Calculated properties

formula  space group  system  theory  remark  result  measured
half-Heusler ScNiSb  F-43m  +2.25% biaxial strain in the (001) plane  DFT-PBEsol  without LO-TO splitting  highest zone-center phonon frequency 251 cm-1  -
Ti₂CSn MAX phase  -  -2% strain applied along the [0001] axis  PW91  -  density of states within about 0.2 eV of the Fermi level 0.442 states/eV per atom  -
VNbCO  P3m1  -  DFT (r2SCAN)  -  phonon-limited resistivity at 300 K 27.2 μΩ cm  -
osbornite (TiN)  -  -  GFN1-xTB (tight binding)  -  volume 9.2 Å³/atom  volume 9.49 Å³/atom (diffraction)